First-principles data

formula & symmetry & theory & remark & result & observed \\
\hline
monoclinic N$_{3}$Na & - & HSE06 hybrid DFT & without LO-TO splitting & maximum zone-center phonon frequency (no LO-TO splitting) 2230 cm^-1 & - \\
MgPd6BSb & F-43m & r2SCAN meta-GGA & - & magnetization M 0.00 μB per atom & - \\
delta-Ga$_{2}$O$_{3}$ & - & r2SCAN meta-GGA & - & cell volume per atom 9.9 A^3/atom & Ga2O3 (C2/m): volume = 10.44 Å³/atom (273 K, diffraction) \\
hexagonal GePPd$_{2}$Sr$_{2}$ & P$\bar{6}$m2 & DFT (PBEsol) & - & cell volume per atom 22.6 A^3/atom & - \\